Computed values

Task: estimate the rev-vdW-DF2 result for stannite Ag2ZnSiSe4.
Answer: theoretical direct band gap 0.367 eV

Task: estimate the HSE06+D3 result for C4H5IN2O [P-1, #2] (-3% biaxial strain parallel to (010)).
Answer: theoretical direct band gap 4.934 eV, elastic strain energy 2.308 meV atom⁻¹ and mean biaxial stress (tension positive) -0.890 GPa

Task: estimate the vdW-DF result for CuAgSc2S3Te [Cm, #8] (lattice fixed to that of CuAgAl2S3Te).
Answer: theoretical direct band gap 0.870 eV

Task: estimate the HSE06+D3 result for C6H5ClN2 [P-1, #2].
Answer: theoretical direct band gap 3.562 eV

Q: What does evGW0@r2SCAN give for ScGe2SbTe5 [P3m1, #156] (under 3 GPa pressure) (remark: doubtful)?
A: The theoretical direct band gap is 0.350 eV.

Q: What does RS-DDH give for Hf4Se5S3 [Pm] (Pm order with 33% unlike pairs)?
A: The theoretical direct band gap is 1.208 eV.

Task: estimate the SCAN result for PbHg4S5 [I-4m2, #119].
Answer: theoretical direct band gap 0.329 eV

As measured, InSe (P63/mmc) has a band gap of 1.34 eV (as the energy of the lowest free exciton, at 17 K, by optical absorption, on a single crystal).
Task: estimate the SCAN result for β-InSe (uniaxial strain ∥ [0001]: -1%).
Answer: theoretical direct band gap 0.657 eV

Q: What does WC give for In4AlAs5 [Cm, #8] (remark: doubtful: the gap is so narrow that the bands may be crossed or inverted)?
A: The theoretical direct band gap is 0.062 eV.

Task: estimate the LAK result for SnGeO4 [Cm, #8].
Answer: theoretical direct band gap 2.238 eV

Q: What does DFT-PBEsol give for Ca2ZrTiO6 [P4/mmm, #123]?
A: The theoretical direct band gap is 1.897 eV.

When SiO2 (P42/mnm) is measured, the optical gap is 8.75 eV (single crystal, 290 K, optical absorption threshold). When SiO2 (amorphous) is measured, the Poisson's ratio is 0.17 and the transverse speed of sound is 3764 m/s (293 K). When SiO2 (amorphous, fused quartz) is measured, the longitudinal speed of sound is 5.94 km/s (298 K, Brillouin scattering). When SiO2 (amorphous, fused silica) is measured, the Young's modulus is 72 GPa (298 K). When SiO2 (amorphous, vitreous silica) is measured, the shear modulus is 31.3 GPa.
Task: estimate the DFT-HSE06 result for seifertite (SiO2) [Pbcn, #60].
Answer: theoretical direct band gap 7.984 eV, G_Hill 238.8 GPa, polycrystalline Young's modulus (Hill) 578.2 GPa, ν_VRH 0.211, isotropic aggregate V_P 12.21 km/s and aggregate shear-wave velocity V_S 7.390 km/s